The neutral Te vacancy (next to 2 Ge and 4 Sn) in ordered Sn0.5Ge0.5Te [P4/mmm] (32-atom cell, from the pure elements) was studied in PBE (remark: doubtful: it includes the strain energy of another functional's geometry), where its defect formation enthalpy ΔH_f equals 1.44 eV.

A sheet of Ge2Sc2Se5 [P-3m1] (1 layer) was studied in rev-vdW-DF2, where its electron affinity χ equals 5.08 eV.

Within PBE, YScTaNbO8 [P2] (remark: doubtful) is found to have a CBM effective mass of 3.46 m_e.

Within LDA, the (11-20) face of magnesium tin nitride [R3m] (5.1 Å film) (remark: doubtful: the gap is so narrow that the bands may be crossed or inverted) is found to have a calculated smallest valence-to-conduction band gap at the same k-point of 0.151 eV. In experiments on bulk MgSnN2 (alloy, Fm-3m), the band gap is 2.3 eV.

Within PBE, LiGe [I41/amd] (remark: doubtful: it includes the strain energy of another functional's geometry) is found to have a formation energy of -0.29 eV/atom.

Within PBEsol, substitutional Zn on the Ga site in a sheet of ordered Ga0.5Al0.5Te (under -0.8% of biaxial strain in its plane, 1 in 9) (remark: doubtful) is found to have a work function φ of 5.22 eV.

The (001) face of theta-alumina [C2/m] (22.0 Å film) was studied in r2SCAN, where its calculated E_gap equals 3.71 eV. Experiment gives bulk Al2O3 (θ, C2/m) a band gap of 7.4 eV.

SnGe2N4 [P21/m] was studied in mBJ, where its calculated largest eigenvalue gap in the neighborhood of the Fermi level equals 2.454 eV and its calculated HOMO-LUMO energy gap ΔE_HL equals 2.454 eV.

Within optB88-vdW, the (110) face of ordered Ti0.5Zr0.5N [P4/mmm] (6.6 Å film) is found to have a work function φ of 2.69 eV.

Within r2SCAN, a neutral W-on-Ti antisite in TiW2 [Cmmm] (36-atom cell) is found to have a DOS near E_F (about ±0.4 eV) of 0.840 states/eV per atom.

Within AM05, CuAg2TeS3Cl [Cm] is found to have a formation energy of -0.12 eV/atom.

The (100) face of LaAuAl3 [I4mm] (8.7 Å film) was studied in PBEsol, where its work function φ equals 4.08 eV.

The (100) surface of Pd2GeSi [P21] (9.9 Å film) was studied in PBE, where its DOS near E_F (about ±0.2 eV) equals 0.349 states/eV per atom.

Within HSE06@PBE, the (11-20) face of ordered Ga0.5Al0.5As [P3m1] (8.0 Å film) is found to have a calculated E_gap of 2.06 eV.

Within PBEsol, Pt2PbO4 [P-1] (remark: doubtful) is found to have a DOS near E_F (about ±0.4 eV) of 0.295 states/eV per atom.

Within HSE06@PBE, a neutral O vacancy (site 2 of 5) in H5As3O10 [P-1] (36-atom cell) is found to have a calculated largest eigenvalue gap in the neighborhood of the Fermi level of 5.686 eV and a calculated HOMO-LUMO energy gap ΔE_HL of 5.686 eV.